Compound; Space group; Case; Method; Remark; Result; observed
YSc₂InN₄; P4/mmm, No. 123; -; GGA-PBEsol; -; formation energy from the elements -1.40 eV/atom; -
La₄Cu₃Ge; Pmm2, No. 25; +0.8% biaxial strain in the (001) plane; GGA-PBEsol; -; calculated energy gap 0.00 eV; -
scheelite-type CaMoO4; I41/a; -1% biaxial strain in the (001) plane; r²SCAN; without LO-TO splitting; highest Γ-point phonon frequency 899 1/cm; unstrained CaMoO4 (I41/a): highest zone-centre phonon = 879 cm⁻¹ (spontaneous Raman)
CuTlTe₂; I-42d, No. 122; -0.5% biaxial strain in the (001) plane; GGA-PBEsol; -; "density of states N(E) averaged over approximately EF ± 0.2 eV 0.122 states/eV per atom; E_strain 0.226 meV/atom; avg. in-plane stress (+ = tension) -0.254 GPa"; -
TiNbSi₂As₂; P4mm, No. 99; -; PET-OMat-S (machine-learned potential); -; incompressibility 136 GPa; -
Ra2ZrSnO6; Fm-3m; +2% biaxial strain in the (001) plane; HSE; -; calculated minimum direct band gap 5.195 eV; -
SrMgSSe; R3m, No. 160; -; PET-OMat-S (machine-learned potential); -; atomic volume 24.1 A^3/atom; -
YSCl; Pmmn, No. 59; -; MACE-MPA-0+D3(BJ) (machine-learned potential); -; atomic volume 26.2 A^3/atom; -